formula & space group & system & theory & result & experiment \\
\hline
Ba2BiLi2Sb & #187 & As_Bi defect, 1 in 4 & PBEsol & computed largest Eg near the Fermi energy 0.537 eV; computed E_LUMO − E_HOMO 0.537 eV & - \\
CdHg6S8Zn & #111 & V_S^0 defect (next to 3 Hg and 1 Zn), 32-atom cell & r2SCAN & computed largest Eg near the Fermi energy 1.016 eV; computed E_LUMO − E_HOMO 1.016 eV & - \\
Li4O12Ti5 & #15 & - & HSE06 & computed largest Eg near the Fermi energy 4.431 eV; computed E_LUMO − E_HOMO 4.431 eV & Li4O12Ti5 (alloy, Fd-3m): band gap = 3.14 eV (film, 295 K, spectroscopic ellipsometry) \\
bridgmanite (magnesium metasilicate) & - & - & DD-RSH-CAM & computed largest Eg near the Fermi energy 9.732 eV; computed E_LUMO − E_HOMO 9.732 eV & MgSiO3 (enstatite, Pbca): band gap = 8.8 eV (300 K, normal-incidence specular reflectance) \\
BiMg2O6P & #63 & Ge_Bi defect, 1 in 4 & LC-ωPBE & computed largest Eg near the Fermi energy 7.985 eV; computed E_LUMO − E_HOMO 7.985 eV; net spin magnetisation per cell 1 Bohr magnetons; largest local magnetic moment (spin contribution) 0.204 Bohr magnetons & - \\
KLaS2 & R-3m & - & TASK & computed largest Eg near the Fermi energy 4.051 eV; computed E_LUMO − E_HOMO 4.051 eV & KLaS2 (R-3m): band gap = 3.82 eV (doped, band edge in photoluminescence excitation) \\
barium sulfide (BaS) & #166 & S_i^0 defect, under +0.8% of biaxial strain in the (111) plane, 32-atom cell & GW (G0W0 from r2SCAN) & computed largest Eg near the Fermi energy 3.066 eV; computed E_LUMO − E_HOMO 3.066 eV & undoped BaS (rock salt, Fm-3m): band gap = 3.78 eV (indirect) \\
hexagonal diamond silicon & - & - & MN15-L & computed largest Eg near the Fermi energy 0.750 eV; computed E_LUMO − E_HOMO 0.750 eV & band gap = 1.2 eV (4-layer polytype, optical transmission) \\
antifluorite magnesium germanide & #225 & - & DD-r2SCANH & computed largest Eg near the Fermi energy 0.690 eV; computed E_LUMO − E_HOMO 0.690 eV & band gap = 0.57 eV (optical indirect gap) \\
Al3As3InSb & #6 & - & optPBE-vdW & computed largest Eg near the Fermi energy 0.779 eV; computed E_LUMO − E_HOMO 0.779 eV & - \\
HfLa2MgO6 & #14 & - & vdW-DF & computed largest Eg near the Fermi energy 4.481 eV; computed E_LUMO − E_HOMO 4.481 eV & - \\
Cd2SnO4 & Pbam & Cr substituting for Sn, 1 in 4 & HSE06 & computed largest Eg near the Fermi energy 2.053 eV; computed E_LUMO − E_HOMO 2.053 eV; net spin magnetisation per cell 2 Bohr magnetons; largest local magnetic moment (spin contribution) 1.835 Bohr magnetons & - \\